DFT results

With DFT-HSE06, we obtain for HgBr$_{3}$ (C2, #5) (remark: doubtful: it relaxed to a cell whose proportions differ from the given one's by over 8%) a theoretical E$_{g}$ (direct) of 3.245 eV. Calculations on InAl5N4As2 (R3) with rev-vdW-DF2 yield a theoretical E$_{g}$ (direct) of 1.433 eV. Calculations on Cs$_{2}$GeClBr$_{5}$ (I4mm, #107) with DFT (LDA) yield a theoretical E$_{g}$ (direct) of 0.473 eV. Calculations on Sc$_{4}$GaN$_{5}$ (C2/m, #12) with DFT-r2SCAN yield a theoretical E$_{g}$ (direct) of 1.654 eV. With HISS, we obtain for Mg$_{3}$Hf$_{2}$TiIr$_{3}$Ga$_{3}$ (Imm2, #44) a theoretical E$_{g}$ (direct) of 1.835 eV. With CAM-B3LYP, we obtain for Sn$_{2}$TiS$_{2}$Se$_{4}$ (P$\bar{3}$m1, #164) a theoretical E$_{g}$ (direct) of 3.313 eV. Calculations on AgHg$_{2}$AlSe$_{2}$S$_{2}$ (Cm, #8) with HISS yield a theoretical E$_{g}$ (direct) of 1.342 eV. With DFT-HSE06, we obtain for lanthanum lutetium oxide (LaLuO$_{3}$) (Pnma, #62) (-1% uniaxial strain along [100]) a theoretical E$_{g}$ (direct) of 6.356 eV. As measured, LaLuO3 (Pnma) has an optical gap of 5.6 eV (at an unstated temperature, on a single crystal). With revM11, we obtain for CaBi$_{2}$ZrO$_{6}$ (R3, #146) (at 6 GPa) a theoretical E$_{g}$ (direct) of 9.390 eV. With DD-RSH-CAM+SOC, we obtain for InGaTeS5 (P1) a theoretical E$_{g}$ (direct) of 3.140 eV. Calculations on MgZnO$_{2}$ (Pmn2$_{1}$, #31) (+1.6% biaxial strain in the (001) plane) with DD-r²SCANH yield a theoretical E$_{g}$ (direct) of 4.704 eV. When MgZnO2 (alloy, P63mc) is measured, the band gap is 4.5 eV (film). With DFT-HSE06, we obtain for Hg3WN4 (I-42m) a theoretical E$_{g}$ (direct) of 1.501 eV. Calculations on PbHg$_{4}$Se$_{5}$ (Imm2, #44) (on the lattice of PbHg4S5) with DFT-HSE06 (remark: doubtful: a control may not isolate what it is meant to, or may not be quite as described) yield a theoretical E$_{g}$ (direct) of 1.418 eV. With r²SCAN+rVV10+SOC, we obtain for kesterite-type copper zinc tin sulphide (-1.2% biaxial strain in the (001) plane) a theoretical E$_{g}$ (direct) of 0.483 eV. Calculations on monoclinic indium orthotantalate (-1% biaxial strain in the (001) plane) with HSE12s yield a theoretical E$_{g}$ (direct) of 5.958 eV, an E$_{strain}$ of 2.460 meV/atom and an average in-plane normal stress (+ tensile, − compressive) of -3.359 GPa. Calculations on K$_{4}$Cu$_{4}$SeS$_{3}$ (Imm2, #44) (-2.4% biaxial strain in the (010) plane) with DFT-HSE06 yield a theoretical E$_{g}$ (direct) of 1.400 eV, an E$_{strain}$ of 12.04 meV/atom and an average in-plane normal stress (+ tensile, − compressive) of -3.721 GPa.